First-principles data

According to rev-vdW-DF2, Al(N(CH3)2)(CH3) adsorbed on W(110) (remark: this method missed its lab check) has a formation energy taking Al(s), CH4(g), NH3(g) and H2(g) as the reference states of -0.08 eV.
At the optB88-vdW//r2SCAN+rVV10 level, the reaction MoCl5 → MoCl4* + Cl* at a full inhibitor layer of bis(dimethylamino)dimethylsilane (bound by SiMe2(NMe2)2 + H* → SiC4H12N* + C2H7N; 2.3 per nm²) on hydroxylated ZrO2(-111) in the monoclinic phase, with 4.5 bridging OH/nm² (slab cell with a surface area of 1.33 nm²) (remark: not checked against measurements; from a constrained structure, not a true saddle; the reference layer relaxed to a lower form) shows a TS energy relative to separated reactants of 3.31 eV, an activation energy from the adsorbed state of 3.88 eV and a transition-state energy difference between the inhibited and uninhibited surfaces (inhibited − uninhibited, each at its best site) of 6.04 eV.
According to PBE0-D3(BJ)//ωB97X-D3(BJ), the gas-phase ion-pair formation e⁻ + Ge(NHMe)(NEtMe) → Ge(NHMe)⁻ + NEtMe⁺ (rearranged) + e⁻ (remark: not checked against measurements; a ground state's spin is unsure) has an E_th (thermochemical, 0 K) of 7.89 eV.
At the B2GP-PLYP-D3(BJ)//ωB97X-D3(BJ) level, the gas-phase dissociative electron attachment e⁻ + TiCl3(OMe) → TiCl2(OMe) + Cl⁻ (remark: not checked against measurements) shows an E_th (thermochemical, 0 K) of 0.63 eV.
At the r2SCAN-D4/SMD//B3LYP-D4 level, the breaking of the Ga-O bond by aqueous F⁻ in gallium silicate modeled as the cluster Ga(OH)2(H2O)-OSi(OH)3 (1 M etchant, 3 more waters treated explicitly, bond from the metal to the incoming group forms first) (remark: this method missed its lab check; includes the metal's uptake of water; the metal may hold too few waters; forms with a further bridge, which can be much lower, were left out) shows a Gibbs free energy of association of the separated reactants into the reactant complex at 25 °C of -24.3 kJ mol⁻¹, a G(TS1) − G(separated reactants) for Ga–F formation at 25 °C of -1.4 kJ mol⁻¹, a ΔG of the first intermediate (bond unbroken, new non-aqua ligand on the metal) vs. separated reactants at 25 °C of -40.5 kJ mol⁻¹, a Gibbs free energy change from the isolated reactants to the second transition state (involving 2 H transfers) at 25 °C of 0.7 kJ mol⁻¹, a relative free energy of the bond-intact second intermediate bearing a new non-aqua ligand on the metal (25 °C, sum of isolated reactants set to zero) of -17.3 kJ mol⁻¹ and a relative Gibbs energy of TS3 (Ga-O scission, 25 °C, separated reactants = 0) of -14.3 kJ mol⁻¹.
At the HSE06-D3(BJ)//r2SCAN+rVV10 level, the reaction Ga(NMe2)* + F* + HNMe2(g) → Ga(NMe2)2* + HF(g) at a top Ga atom (originally bonded to 5 F) on fivefold site of GaF3(01-12) (A = 2.01 nm² per surface cell) (remark: not checked against measurements; a state may be metastable; a structure isn't fully relaxed; its electronic state is in doubt) shows a reaction energy of ligand uptake of -0.76 eV.
At the RPBE level, a single Mn adatom on Ta(110) (remark: the same calculation in r2SCAN+rVV10 missed its lab check on metal adatoms) shows an E_ad, free-atom reference (negative for exothermic adsorption) of -3.034 eV.
According to HSE06 on r2SCAN geometries, an O vacancy (charge +1; the missing O was bonded to 3 In; nearest metals In at 2.2 Å, In at 2.3 Å, In at 3.0 Å, Zn at 3.2 Å and In at 3.7 Å) in low-density amorphous InGaZnO4 (4.75 g/cm³) (remark: not checked against measurements; a learned potential made the glass; this form is never the stable one in HSE06) has an In, Ga and H hyperfine-induced ESR width (SD of the full spectrum about its centre) of 278.0 mT, a root-mean-square width of the entire electron spin resonance spectrum arising from indium, gallium and hydrogen hyperfine interactions (neglecting the nucleus that broadens it most) of 166.7 mT and a spin delocalization (participation ratio, fraction of the ~170-atom cell) of 0.062.
At the r2SCAN level, SnNi2Zr2 [P42/mnm, no. 136] shows an a of 7.066 angstrom and a c-axis length of 6.823 angstrom. Experiment gives it a = 7.032, c = 6.801 Å (single crystal, single-crystal X-ray diffraction).
According to r2SCAN ΔSCF on r2SCAN+rVV10 geometries, an O atom (bonded to O, and to Ir of the surface; one of 2 alike) of intact adsorbed O3 on clean Ir(111) surface (coverage 0.98 × 10¹⁴ cm⁻²) (remark: not checked against measurements; at best metastable, as a reacted form is lower) has an O 1s binding energy shift relative to O bonded to O in gas-phase O3, after adding the work function of the adsorbate-free surface of -5.62 eV, an initial-state term of ΔE_B(O 1s) relative to O bonded to O in gaseous O3 (adsorbate-free work function φ added to the surface E_B) of -0.78 eV and a screening contribution to the O 1s binding energy shift vs. O bonded to O in gaseous O3 (adsorbate-free surface work function added) of -4.84 eV.
At the vdW-DF2 level, RuCp2/Ti(0001) (clean surface) (molecular adsorption, coverage 0.84 nm⁻²) (remark: partly dissociated, with a bond stretched by over 18%; at best metastable, as a reacted form is lower in r2SCAN+rVV10) shows a closest bonding distance of adsorbate Ru to surface Ti of 2.54 angstrom.
At the r2SCAN+rVV10 level, CH3F adsorbed on Si(111), with one H on each top Si atom (coverage 0.87 per nm², intact) shows an energy cost of deforming the surface to its adsorbed geometry of 0.01 eV, a deformation energy of the adsorbate of 0.00 eV, an interaction energy of adsorbate and substrate frozen in their adsorbed geometries of -0.16 eV, an E_ads,nl (nonlocal dispersion part of the adsorption energy) of -0.10 eV, an adsorption-induced change in zero-point energy of 0.02 eV and a maximum adsorbate vibrational wavenumber (harmonic approximation) of 3112 cm^-1.